With OFR2, we obtain for TiNbHf2N2 (Amm2) an average volume per atom of 14 Å3/atom.

In experiments on AuRbO2 (Cmcm), the volume is 20.89 Å³/atom (diffraction). Calculations on AuRbO2 (Cmcm) with WC yield an average volume per atom of 22 Å3/atom.

As measured, Ag2S (P21/c) has a volume of 18.90 Å³/atom (diffraction). Calculations on silver sulfide (P2_12_12_1) with DFT-PBEsol yield an average volume per atom of 17 Å3/atom.

As measured, Li3NbO4 (C2/m) has a volume of 9.48 Å³/atom (300 K, diffraction). With PET-OMAD-S (machine-learned potential), we obtain for lithium orthoniobate (I4/mmm) an average volume per atom of 9 Å3/atom.

In experiments on NiGe (Pnma), the volume is 13.40 Å³/atom (diffraction). With HSE12s, we obtain for orthorhombic nickel germanide an average volume per atom of 13 Å3/atom.

With PBEsol+D3(BJ), we obtain for Ge3Ga3Sb3SeS2 (P31m) (remark: doubtful: it relaxed to a cell whose proportions differ from the given one's by over 8%) an average volume per atom of 24 Å3/atom.

With DFT-PBEsol, we obtain for InAuMg2 (Fm-3m) an average volume per atom of 19 Å3/atom.

With DFT-HSE06, we obtain for ordered Hf0.5Zr0.5PtGa2 (Amm2) (at 16 GPa) an average volume per atom of 15 Å3/atom.

With DFT-PBEsol, we obtain for Al2PtTi (Fm-3m) an average volume per atom of 15 Å3/atom.

With optB88-vdW, we obtain for AuPtBa2 (Amm2) (at 3 GPa) an average volume per atom of 30 Å3/atom.

With DFT-PBEsol, we obtain for ordered LiBa0.5Ca0.5Sb0.25As0.75 (Cm) (remark: doubtful: it relaxed to a cell whose proportions differ from the given one's by over 8%) an average volume per atom of 24 Å3/atom.

With r²SCAN50, we obtain for cubic rubidium hexaiodotellurate an average volume per atom of 44 Å3/atom.

With r²SCAN+D3(BJ), we obtain for InAl3P3Bi (P3m1) (at 4.5 GPa) an average volume per atom of 23 Å3/atom.

As measured, unstrained AgGaS2 (I-42d) has a volume of 21.30 Å³/atom (diffraction). With DFT-PBEsol, we obtain for chalcopyrite silver gallium sulfide (-4.5% biaxial strain in the (001) plane) an average volume per atom of 20 Å3/atom.

With DFT-PBEsol, we obtain for AuCaSrP (F-43m) an average volume per atom of 24 Å3/atom.

With HSEsol, we obtain for Al2Ru (I4/mmm) (-1.5% uniaxial strain along [110]) an average volume per atom of 13 Å3/atom.